HSE06 run on B3 Li2 N3 Te1 [P321, trigonal] finished: calculated bandgap = 3.38 eV
HSE06 run on F3 Tl1 Zn1 [Pm-3m, cubic] finished: calculated bandgap = 5.06 eV
PBE run on Nb3 S7 [P-6, hexagonal] finished: calculated bandgap = 0.00 eV
r2SCAN run on anatase TiO2 [I41/amd, tetragonal] finished: calculated bandgap = 2.52 eV [experiment: band gap = 3.2 eV (anatase, bulk value)]
HSE06 run on LiCN [Pnma] finished: calculated bandgap = 6.82 eV
HSE06 run on Cd1 K1 P1 [P4/nmm, tetragonal] finished: calculated bandgap = 1.27 eV
HSE06 run on Be1 S2 Sr1 [I-42d, tetragonal] finished: calculated bandgap = 3.59 eV
HSE06 run on Be1 K2 O2 [P21/c, monoclinic] finished: calculated bandgap = 4.55 eV
r2SCAN+rVV10 run on F4 Li2 Pd1 [I4/m, tetragonal] finished: calculated bandgap = 2.26 eV
r2SCAN run on Er1 Li1 S2 [R-3m, rhombohedral] (remark: 4f levels left out) finished: calculated bandgap = 2.40 eV
HSE06 run on Cl3 K6 Sb1 [Pmn21, orthorhombic] finished: calculated bandgap = 1.17 eV
HSE06 run on Bi2 Ca4 Te1 [Cc, monoclinic] finished: calculated bandgap = 1.60 eV
HSE06 run on Cs1 F7 In2 [Cmmm, orthorhombic] finished: calculated bandgap = 6.08 eV
HSE06 run on Na2ZnS2 [Ibam] finished: calculated bandgap = 3.57 eV
PBEsol run on As1 Nd1 O1 Zn1 [R-3m, rhombohedral] (remark: 4f levels left out) finished: calculated bandgap = 0.76 eV [experiment: As1 Nd1 O1 Zn1 (P4/nmm): band gap = 1.9 eV (optical)]
HSE06 run on B4 Cl2 O5 [C2, monoclinic] finished: calculated bandgap = 7.03 eV
r2SCAN+rVV10 run on K2 Te2 Zn1 [Ibam, orthorhombic] finished: calculated bandgap = 2.32 eV [experiment: band gap = 3.0 eV (powder, optical)]
PBE run on rock-salt ZrN finished: calculated bandgap = 0.00 eV [experiment: band gap = 0 eV (a metal, no gap)]
TASK run on Cl1 Lu1 Te1 [C2/m, monoclinic] finished: calculated bandgap = 2.69 eV
r2SCAN run on Ga3 Pt2 [P-3m1, trigonal] finished: calculated bandgap = 0.00 eV
DD-r2SCANH with spin-orbit coupling run on In1 Li1 O2 [I41/amd, tetragonal] finished: calculated bandgap = 4.53 eV [experiment: optical gap = 4.0 eV (from a Tauc plot, at an unstated temperature, by diffuse reflectance, on a powder)]
BEEF-vdW run on Ca2 Pd1 Sr1 [Cmcm, orthorhombic] finished: calculated bandgap = 0.00 eV
r2SCAN run on Cs2Ba2Mg3(CO3)6 [R-3] finished: calculated bandgap = 3.70 eV
HSE06 run on hexagonal GaN finished: calculated bandgap = 3.21 eV [experiment: band gap = 3.44 eV (2H, direct)]
r2SCAN+rVV10 run on Cu2SnCl4 [I422] finished: calculated bandgap = 1.00 eV
HSE06 run on ZnO [P42/mnm] finished: calculated bandgap = 2.53 eV [experiment: ZnO (P63mc): band gap = 3.44 eV (0 K, direct)]
r2SCAN run on F7 Hf1 Sc1 [Cmmm, orthorhombic] finished: calculated bandgap = 6.04 eV
r2SCAN run on Al8 H1 Mo1 Re7 Si8 [Pm, monoclinic], without spin polarization finished: calculated bandgap = 0.15 eV
HSE06 run on sulvanite Cu3NbTe4 [P-43m] finished: calculated bandgap = 1.52 eV
HSE06 run on TiTa2O7 [I-4m2] finished: calculated bandgap = 3.18 eV
HSE06 run on TlInCl4 [I-42m] finished: calculated bandgap = 4.20 eV
HSE06 run on In1 O4 Rb2 Sc1 [Pm, monoclinic] finished: calculated bandgap = 4.40 eV